Computed values

## Hf3InN (No. 221)
GGA-PBEsol results
mean atomic volume: 17.3 A^3/atom

## antifluorite Ca2Ge, -1.5% biaxial strain in the (001) plane
GGA-PBEsol results
mean atomic volume: 29.3 A^3/atom
observed: unstrained Ca2Ge (P63mc): volume = 31.39 Å³/atom (diffraction)

## LaRhBN (P4/nmm)
r²SCAN results
mean atomic volume: 14.1 A^3/atom

## Ca6ZrSe8 (No. 225), at 1 GPa
GGA-PBEsol results
mean atomic volume: 25.8 A^3/atom